Calculated properties

Formula, Space group, Method, Remark, Calculated VBM–CBM gap [eV], lab value
C7H13FeNO9, "P-1, No. 2", HSE06 hybrid DFT, -, 1.9, -
CoK2Br5, "I4mm, No. 107", HSE06 hybrid DFT, -, 0.6, -
LiMo2O9As, "Pmmn, No. 59", HSE06 hybrid DFT, -, 4.3, -
Bi2SmO4I, "P4/mmm, No. 123", HSE06 hybrid DFT, 4f levels left out, 2.1, -
CuMnTe4, P21/c, HSE06 hybrid DFT, -, 0.0, -
ordered Y3SiSe1.5S0.5, "C2/m, No. 12", HSE06 hybrid DFT, -, 0.0, -
PtRh2Ni, "P4mm, No. 99", r2SCAN meta-GGA, -, 0.0, -
CeRh2As2, P4/nmm, r2SCAN meta-GGA, -, 0.0, "band gap 0 eV (tetragonal CaBe2Ge2-type, metallic, no gap)"
KIBrF, R3m, HSE06 hybrid DFT, -, 2.6, -
La4N2Te2Se, "C2/m, No. 12", r2SCAN+rVV10, -, 1.0, -
MoFe4Sr5O15, "C2/m, No. 12", HSE06 hybrid DFT, -, 0.6, -
SnAg2BaTe3S, "P1, No. 1", r2SCAN+rVV10, -, 0.3, -
RbTl2PuI6, R3, HSE06 hybrid DFT, -, 2.5, -
AlTa3Te6, Pnma, HSE06 hybrid DFT, -, 0.0, -
La15Ge9O, P63mc, r2SCAN meta-GGA, -, 0.0, -
Sr3Cu2IrO9, P-3m1, r2SCAN meta-GGA, -, 0.0, -
P4ON6, "Pc, No. 7", HSE06 hybrid DFT, -, 5.9, -
K3TeF, Pm-3m, HSE06 hybrid DFT, -, 3.5, -
CuYS2, "P2/m, No. 10", r2SCAN meta-GGA, -, 1.4, -
K2UP2O8, "P-3, No. 147", HSE06 hybrid DFT, -, 3.6, -
SrCaAg2, P4/mmm, r2SCAN meta-GGA, -, 0.0, -
Li2NiCo(PO4)2, P21/m, HSE06 hybrid DFT, -, 4.6, -
B1 manganous oxide, -, HSE06 hybrid DFT, -, 2.9, band gap 3.6 eV (298 K)
Pd3K6Br4Cl8, "Amm2, No. 38", HSE06 hybrid DFT, -, 2.5, -
Zr2TiTe6, C2/m, HSE06 hybrid DFT, -, 0.0, -
Ga2PdMg, "Cmcm, No. 63", r2SCAN meta-GGA, -, 0.0, -
HgPb2BaF8, "Pmmm, No. 47", HSE06 hybrid DFT, -, 4.0, -
C18H14N2O5, "Cmc21, No. 36", r2SCAN+rVV10, -, 2.8, -
Ag2GeTeO6, "R3, No. 146", HSE06 hybrid DFT, -, 2.0, -
Mg30NbVO32, P4/mmm, HSE06 hybrid DFT, -, 2.2, -
D019 GaFe3, "P63/mmc, No. 194", r2SCAN meta-GGA, -, 0.0, -
Sr2ZnUS5, Cmc21, HSE06 hybrid DFT, -, 2.0, -